compound	symmetry	case	functional	volume per atom [Å³/atom]	experimental value
CaCd2Zn2Te5	#160	-	HSE	34.3	-
Sn2Ta3SbO12	#1	-	HSE	13.0	-
HfTi2O6	#162	-	MACE-MPA-0+D3(BJ) (machine-learned potential)	11.0	-
Hf3TaPd2Si4	#8	-	r²SCAN	16.1	-
half-Heusler ScAuSn	F-43m	at 3 GPa	GGA-PBEsol	21.4	ScAuSn (F-43m) at ambient pressure: volume = 22.04 Å³/atom (diffraction)
palladium monogermanide (PdGe)	#198	under an applied pressure of 5 GPa	HSE12s	15.0	PdGe (Pnma) at ambient pressure: volume = 15.75 Å³/atom (diffraction)
Pb2ZnS3	#71	-	GGA-PBEsol	22.3	-
CaHfNi2	P4/mmm	-	HSE	18.2	-
bismuthinite (Bi2S3)	Pnma	-0.8% uniaxial strain along [001]	rVV10	25.9	unstrained Bi2S3 (Pnma): volume = 25.35 Å³/atom (diffraction)
NaLiSrBr4	#8	-	GGA-PBEsol	30.6	-
gallium (Ga)	#166	under an applied pressure of 1 GPa	GGA-PBEsol	21.6	Ga (Cmcm) at ambient pressure: volume = 18.63 Å³/atom (220 K, diffraction)
hexagonal La2O3	P-3m1	-	MS1	16.4	La2O3 (Ia-3): volume = 18.62 Å³/atom (diffraction)
Cd2OS	#156	under an applied pressure of 1 GPa	DFT-LDA	19.5	-
In4Bi3SbS4	P1	-	PET-OMat-S+D3(BJ) (machine-learned potential)	28.6	-
TiSi3O8	#10	-	GGA-PBEsol	8.5	-
orthorhombic mercuric oxide	-	-	PET-OMAD-S+D3(BJ) (machine-learned potential)	15.4	volume = 16.07 Å³/atom (diffraction)